First-principles data

Formula & Space group & Theory & Remark & Result & expt. \\
\hline
YbRh₆P₄ & P6̄m2 & r2SCAN meta-GGA & - & volume 14.1 Å3/atom & - \\
ScHf₂Sb & I4̄ & r2SCAN meta-GGA & - & density 9.59 g/cm3; atomisation energy per atom 5.35 eV per atom; N(E_F) 0.79 per eV per atom & - \\
NaCl3 & R-3m & r2SCAN+rVV10 & - & enthalpy of formation -1.10 eV per atom & - \\
TlBH₄ & P4/nmm & an optimally tuned hybrid (PBE-based) & - & optimally tuned α_SR 39.4 %; Wannier function spread (tuning orbital) 1.17 Å² & - \\
BaSrTi₂O₆ & P6₃/mmc & r2SCAN meta-GGA & - & enthalpy of formation -3.35 eV per atom & - \\
Zr₃CTe & Cmcm & DFT (PBEsol) & - & net magnetization 0.00 μ_B/atom & - \\
CaOsH₈ & P422 & r2SCAN meta-GGA & - & enthalpy of formation -0.16 eV per atom & - \\
Pt₅GaBi & P4/mmm & r2SCAN meta-GGA & - & volume 17.1 Å3/atom & - \\
La₂NiGa₁₀ & I4/mmm & PBEsol, Reuss's bound at 300 K & - & PBEsol-calculated K_Reuss at 300 K 77.7 GPa & - \\
monoclinic ZrO2 & P21/c & r2SCAN+rVV10 & - & static ε_r 19.8 & static permittivity 25 (monoclinic) \\
NaCaBO₃ & C2/m & HSE06 hybrid DFT & - & calculated minimum direct energy gap 4.81 eV & - \\
BaScO(BO3) & P-6 & r2SCAN meta-GGA & - & density 4.41 g/cm3; atomisation energy per atom 6.62 eV per atom & - \\
KIBr₂Cl₂ & Ima2 & r2SCAN+rVV10 & - & net magnetization 0.00 μ_B/atom & - \\
CuScTe₂ & P6₃mc & derived from a calculation of effective masses (r2SCAN on HSE06's structure, without spin-orbit coupling) & - & n-type Fermi surface complexity factor N_v*K* 8.9 & - \\
Rb6Na2Sb2S9 & P-3m1 & r2SCAN meta-GGA & - & net magnetization 0.00 μ_B/atom & - \\
pyrochlore Nd₂Zr₂O₇ & - & r2SCAN meta-GGA & 4f moments left out & net magnetization 0.00 μ_B/atom & - \\
rhombohedral BiI₃ & - & r2SCAN, of the electrons alone & - & birefringence 0.275; refractive index n 2.463 & size of the birefringence 0.22 (single crystal, at 1200 nm, 295 K, uniaxial negative), refractive index 3.13 (single crystal, at 1000 nm) \\
CsSbO2 & C2/c & HSE06 hybrid DFT & - & volume 24.8 Å3/atom & - \\
LiFe2P2 & I4/mmm & DFT (PBEsol) & - & volume 12.3 Å3/atom & - \\
TaCoGe & Pnma & r2SCAN meta-GGA & - & volume 13.8 Å3/atom & - \\
PbFCl-type CaBrF & - & vdW-DF3-opt2 & - & volume 19.7 Å3/atom & - \\
PbSnF4 & Aem2 & r2SCAN+rVV10 & - & net magnetization 0.00 μ_B/atom & - \\
AgGaSiTe₄ & I4̄ & an optimally tuned hybrid (PBE-based, with a spin-orbit correction) & - & offset of the lowest direct gap above the band gap, calculated with the optimally tuned hybrid 0.26 eV & - \\
MgIn₂Se₄ & P4̄2m & r2SCAN meta-GGA & - & ε_∞ 5.95; lowest Γ-point optical vibrational wavenumber 56 cm^-1; maximum zone-center phonon frequency with LO-TO splitting 305 cm^-1 & - \\